Calculated properties

Task: estimate the r²SCANh result for scheelite-type barium tungstate.
Answer: V/N 16.8 Å³/atom

Task: estimate the DFT-r2SCAN result for rhombohedral Al2SiC in R3m, no. 160.
Answer: V/N 14.0 Å³/atom

Q: What does r²SCAN+U give for K2Cu3(SeO3)4 in P-1?
A: The V/N is 14.4 Å³/atom.

Task: estimate the DFT-r2SCAN result for hexagonal NiSn in P63/mmc, no. 194.
Answer: V/N 17.0 Å³/atom
Experiment gives NiSn (P63/mmc) a volume of 18.18 Å³/atom (diffraction).

Q: What does DFT-r2SCAN give for rhombohedral Al5SiAs4 in R3m, no. 160?
A: The V/N is 23.0 Å³/atom.

Q: What does DFT-r2SCAN give for Ag6Ge6Sb5AsSe18 in P1?
A: The V/N is 25.5 Å³/atom.

Q: What does optB86b-vdW give for monoclinic Ru2Te2SeS in P21, no. 4?
A: The V/N is 19.3 Å³/atom.

Q: What does DFT-r2SCAN give for tetragonal manganese antimony nitride in P-4m2, no. 115?
A: The V/N is 14.9 Å³/atom.

Q: What does DFT-r2SCAN give for orthorhombic Ba3SnS in Pnma, no. 62?
A: The V/N is 42.1 Å³/atom.

Q: What does r²SCAN+rVV10 give for AlGe2S4 in Fd-3m?
A: The V/N is 20.1 Å³/atom.

Q: What does optB88-vdW give for rhombohedral TiSnB2Se6 in R-3, no. 148?
A: The V/N is 23.6 Å³/atom.

Task: estimate the DFT-r2SCAN result for hexagonal InTaSe2 in P63/mmc, no. 194.
Answer: V/N 23.9 Å³/atom

Task: estimate the r²SCAN+rVV10 result for In2SnTe3 in I4/mmm.
Answer: V/N 30.6 Å³/atom

Q: What does r²SCAN+rVV10 give for triclinic Tc2Se3S in P-1, no. 2?
A: The V/N is 20.1 Å³/atom.

Q: What does DFT-r2SCAN give for tetragonal titanium(III) oxyfluoride in P4/mmm, no. 123?
A: The V/N is 10.7 Å³/atom.

Q: What does DFT-r2SCAN give for orthorhombic TaNiGa in Cmcm, no. 63?
A: The V/N is 13.8 Å³/atom.

Q: What does DFT-r2SCAN give for monoclinic BePO2N in Cc, no. 9?
A: The V/N is 10.2 Å³/atom.

Task: estimate the DFT-PBEsol result for tetragonal CoIrSi4 in I41/amd, no. 141.
Answer: V/N 13.8 Å³/atom

Q: What does DFT-r2SCAN give for rhombohedral ZrNbC2 in R-3m, no. 166?
A: The V/N is 12.1 Å³/atom.

Task: estimate the DFT-r2SCAN result for monoclinic La6(B3O9)(BO3)3 in Pm, no. 6.
Answer: V/N 13.1 Å³/atom
Experiment gives La6(B3O9)(BO3)3 (Pnma) a volume of 12.39 Å³/atom (296 K, diffraction).

Q: What does DFT-r2SCAN give for Be4Al2O7 in R3m?
A: The V/N is 7.9 Å³/atom.

Task: estimate the DFT-r2SCAN result for rhombohedral YMg9 in R-3m, no. 166.
Answer: V/N 23.8 Å³/atom

Q: What does r²SCAN+rVV10 give for tetragonal Li2BeSnTe4 in I-4, no. 82?
A: The V/N is 29.2 Å³/atom.

Q: What does DFT-r2SCAN give for cubic Ru3Ge4Sb3 in Im-3m, no. 229?
A: The V/N is 18.2 Å³/atom.